compound, space group, system, method, remark, top zone-centre optical mode [cm-1], observed
Nb₂Zr₂Pb₂SrO₁₂, R-3m, -, SevenNet-0+D3(BJ) (machine-learned potential), without LO-TO splitting, 866, -
MoSi2-type CuHf₂, I4/mmm, +2.4% [001] uniaxial strain, PET-MAD-S 1.6 (machine-learned potential), without LO-TO splitting, 154, -
hexagonal Laves phase Cr₂Ta, -, at p = 20 GPa, SevenNet-l3i5 (machine-learned potential), without LO-TO splitting, 391, -
cotunnite hafnium oxide, Pnma, -, DFT (PBE), without LO-TO splitting, 681, "HfO2 (monoclinic, P21/c): highest zone-centre phonon = 774 cm⁻¹ (highest Raman-active mode, Raman spectroscopy)"
AgLiCl₂, R-3m, -, DFT (PBEsol), without LO-TO splitting, 271, -
Cd₂AsCl, P3m1, -2% [0001] uniaxial strain, MACE-MPA-0 (machine-learned potential), doubtful: it relaxed to a cell whose proportions differ from the given one's by over 8%; without LO-TO splitting, 205, -
cubic zirconia, -, at p = 4 GPa, DFT (PBEsol), without LO-TO splitting, 584, "ZrO2 (monoclinic, P21/c) at ambient pressure: highest zone-centre phonon = 753 cm⁻¹ (powder, Raman spectroscopy)"
RhO₂ (rhodium dioxide), -, "2D form, under an in-plane biaxial strain of -2%", PET-OMat-S (machine-learned potential), without LO-TO splitting, 518, -
Ge₂Si, I-4m2, (110) in-plane biaxial strain of +2%, PET-MAD-S 1.6 (machine-learned potential), without LO-TO splitting, 391, -
wurtzite SiGe, P6₃mc, -, GFN1-xTB (tight binding), without LO-TO splitting, 333, "Si0.5Ge0.5 (diamond-type random alloy, Fd-3m): highest zone-centre phonon = 490 cm⁻¹ (film, 300 K, Raman scattering)"
TeCr₃O₈, Pm, -, PET-OMat-S (machine-learned potential), without LO-TO splitting, 702, -
BeBrCl, Pbam, "-3% uniaxial deformation along [001], cell otherwise fixed", PBE+D3(BJ), without LO-TO splitting, 667, -